Computed values

Ni4ErMg (F-43m) | mBEEF | volume per atom 13.7 A^3/atom
diyttrium carbide electride (R-3m), (10-10) plane strained biaxially by +0.75% | SevenNet-l3i5 (machine-learned potential) | volume per atom 23.4 A^3/atom; vs observed: unstrained Y2C (R-3m): volume = 22.71 Å³/atom (diffraction)
SnInCu2 (Amm2) | HSE (remark: doubtful: it includes the strain energy of another functional's geometry) | formation energy 0.01 eV atom⁻¹
ordered Zr0.5Ti0.5Hf2TaGe2 (Pmm2) | MACE-MPA-0 (machine-learned potential) | formation energy -0.37 eV atom⁻¹